Calculations on Ag (space group Fm-3m) with DFT (PBE) yield an elastic constant C44 of 41.59 GPa, a Poisson's ratio (Hill average) of 0.363, a longitudinal speed of sound in a polycrystal of 3.566 km/s, a transverse speed of sound in a polycrystal of 1.655 km/s and an elastic Debye temperature of 212.5 K. Experiment gives Ag (Fm-3m) a C44 of 45.4 GPa (cubic, 298 K), a Poisson's ratio of 0.37 (fcc, annealed), a longitudinal speed of sound of 3.6 km/s (approximate), a transverse speed of sound of 1.6 km/s (0.99 fine) and a Debye temperature of 227 K (from the heat capacity).